LaIrCo2 (C2/m, #12)
functional: SevenNet-0 (machine-learned potential)
volume: 18.3 Å³ per atom

Cd3HgZn3Se7 (R3m, #160)
functional: r²SCAN
volume: 26.2 Å³ per atom

SrScAg5 (I-4m2, #119)
functional: GGA-PBEsol
volume: 20.4 Å³ per atom

CsCl2 (I4/mmm, #139)
functional: optB88-vdW
volume: 37.3 Å³ per atom

Ti6O (P-31m, #162), -2% uniaxial strain along [11-20]
functional: GGA-PBEsol
volume: 14.7 Å³ per atom
experimental value: unstrained Ti6O (P-31m): volume = 15.43 Å³/atom (diffraction)

BePbSb2 (I-42d, #122)
functional: r²SCAN
volume: 29.3 Å³ per atom

ScZrSnN (P63mc, #186)
functional: r²SCAN
volume: 17.1 Å³ per atom

Sr3CaAu4As4 (C2/m, #12)
functional: r²SCAN
volume: 24.2 Å³ per atom

CsBi2F7 (Cmmm)
functional: r²SCAN
volume: 19.6 Å³ per atom

Bi3S3O2 (I4/mmm, #139), +0.8% biaxial strain in the (001) plane
functional: rVV10
volume: 21.8 Å³ per atom
experimental value: unstrained Bi3S3O2 (I4/mmm): volume = 20.31 Å³/atom (diffraction)

BaRhGe3 (I4mm, #107)
functional: GGA-PBEsol
volume: 20.6 Å³ per atom

iridium monoboride (Cmcm, #63)
functional: r2SCAN-L
volume: 10.5 Å³ per atom